Simulation summary

DFT (PBEsol) gives trigonal Nb₂HfCN₂ (P3m1) (+2% biaxial strain in the (11-20) plane) an average volume per atom of 11.3 Å³ per atom. PW91 predicts that cubic Cu2Se (Fm-3m) has an average volume per atom of 17.0 Å³ per atom. Experimentally, Cu2Se (F-43m) has a volume of 16.60 Å³/atom (diffraction). MACE-MPA-0 (machine-learned potential) predicts that Mn2FeNi9 (Cmmm) (-2% biaxial strain in the (001) plane) has an average volume per atom of 11.1 Å³ per atom. DFT (LDA) predicts that trigonal Mo₂Ti₂SeTe₇ (P3m1) (-1.6% biaxial strain in the (0001) plane) has an average volume per atom of 23.9 Å³ per atom.